{"compound": "Rb2CO3", "space_group": "P21/c", "method": "vdW-DF-cx", "volume [Å³/atom]": 17.8, "experiment": "volume 17.98 Å³/atom (diffraction)"}